Simulation summary

Within DFT-PBEsol, Ag2CuIn (space group Imm2) (remark: without LO-TO splitting) is found to have a highest zone-center phonon frequency of 175 cm⁻¹.
AgAu6 (space group P4/mmm, no. 123) was studied in LDA (VWN), where its density of states within about 0.2 eV of the Fermi level equals 0.247 states/eV per atom.
Within r²SCAN+D3(BJ), TiZr3O (space group Pm-3m, no. 221) is found to have a formation energy of -1.19 eV per atom.
Within DFT-r2SCAN, LaSbO4 (space group C2/c, no. 15) (remark: doubtful: it includes the strain energy of another functional's geometry) is found to have a formation energy of -2.52 eV per atom.
MgGeSb2O8 (space group C2/m, no. 12) was studied in DFT-PBEsol, where its elastic Debye temperature equals 356.7 K.
Within HSEsol, zincblende InP (space group F-43m, no. 216) (remark: without LO-TO splitting) is found to have a highest zone-center phonon frequency of 309 cm⁻¹. In the lab, it shows a highest zone-centre phonon of 306.9 cm⁻¹ (zinc blende (B3), confocal micro-Raman).
Al2GaInSb4 (space group P3m1, no. 156) was studied in PET-MAD-S 1.6 (machine-learned potential), where its elastic constant C44 equals 20.74 GPa, its Poisson's ratio (Hill average) equals 0.273, its Vickers hardness (empirical estimate) equals 3.890 GPa, its longitudinal speed of sound in a polycrystal equals 4.101 km/s, its transverse speed of sound in a polycrystal equals 2.291 km/s and its elastic Debye temperature equals 242.5 K.
Within DFT-r2SCAN, PbHfGe2O8 (space group Cmm2, no. 35) is found to have a formation energy of -2.01 eV per atom.
CdIr7 (space group Fm-3m, no. 225) was studied in DFT-PBEsol, where its longitudinal speed of sound in a polycrystal equals 5.203 km/s, its transverse speed of sound in a polycrystal equals 2.884 km/s and its elastic Debye temperature equals 392.4 K.
AlGa3N2As2 (space group Cm, no. 8) was studied in DFT-PBEsol, where its lattice constant a equals 13.50 Å, its lattice constant b equals 3.537 Å, its lattice constant c equals 6.146 Å, its density equals 5.261 g/cm³, its mean distance to the nearest neighbour equals 2.081 Å and its β of the conventional cell equals 117.0 °.
Within DFT-PBEsol, Cu4PtNb (space group F-43m, no. 216) (-1.6% biaxial strain in the (110) plane) (remark: without LO-TO splitting) is found to have a highest zone-center phonon frequency of 402 cm⁻¹.
Within DD-r²SCANH, Al2GaN3 (space group Imm2, no. 44) is found to have a computed smallest direct gap of 5.308 eV. When Al2GaN3 (alloy, P63mc) is measured, the band gap is 4.87 eV (film, optical transmittance and reflectance).